Calculated properties

compound & symmetry & system & theory & remark & result & experimental value \\
\hline
chromium thiophosphate (CrPS$_{4}$) & C2/m & - & HSE06 & - & calculated VBM–CBM gap 2.02 eV & optical gap = 1.4 eV (optical absorption edge) \\
Na$_{2}$GeHfSe$_{4}$ & P2/m & In-for-Ge substitution (In$_{Ge}$), 1 in 4 & PBEsol & doubtful & cell spin magnetic moment 0.325 Bohr magnetons; maximum local spin moment 0.046 Bohr magnetons & - \\
Al8P7As & Amm2 & neutral P vacancy (site 2 of 5), 32-atom cell & DSH & - & calculated gap between the highest occupied and lowest unoccupied levels 0.000 eV; maximum local spin moment 0.060 Bohr magnetons & - \\
silver tricyanomethanide (AgC$_{4}$N$_{3}$) & Ima2 & Pt-for-Ag substitution (Pt$_{Ag}$), 1 in 6 & vdW-DF-cx & - & calculated largest gap near E$_{F}$ 1.899 eV; calculated gap between the highest occupied and lowest unoccupied levels 0.403 eV & - \\